Computed values

Formula & Symmetry & Case & Functional & Volume per atom [Å3/atom] & experiment \\
\hline
ScIn₂ & Cmmm, #65 & - & r2SCAN & 23 & - \\
LiGaSe2 & I-42d & - & rev-vdW-DF2 & 24 & LiGaSe2 (Pna21): volume = 22.98 Å³/atom (diffraction) \\
CaTe₂O₅ & P2₁/c, #14 & - & r2SCAN & 17 & volume = 16.87 Å³/atom (293 K, diffraction) \\
LuPtGa₂ & Cmcm, #63 & non-spin-polarized & PBE & 18 & - \\
BeZrN₂ & P2₁/c, #14 & - & r2SCAN & 10 & - \\
zincblende manganese monoantimonide & - & - & r2SCAN & 30 & MnSb (P63/mmc): volume = 21.42 Å³/atom (diffraction) \\
Na₂Pt & I4/mcm, #140 & - & PBE & 24 & - \\
Sr₂CrS₃ & P4/nmm, #129 & - & r2SCAN & 25 & - \\
YPtSn & P-62m, #189 & - & PBE & 22 & - \\
MnAu2O4 & I41/a & - & r2SCAN+U & 12 & - \\
CaMg₂Sb₂ & P-3m1, #164 & - & HSE06 & 28 & volume = 28.51 Å³/atom (diffraction) \\
VTc2Ge & Fm-3m & - & r2SCAN & 14 & - \\
K₂Fe₂Cr₃O₉ & P-3m1, #164 & - & r2SCAN+U & 13 & - \\
La₃Fe₂Ni₁₃ & Cmmm, #65 & - & r2SCAN & 14 & - \\
LiGaS2 & Pna21 & - & r2SCAN & 20 & volume = 19.90 Å³/atom (diffraction) \\
ZrCoSi & Pnma, #62 & non-spin-polarized & r2SCAN & 15 & - \\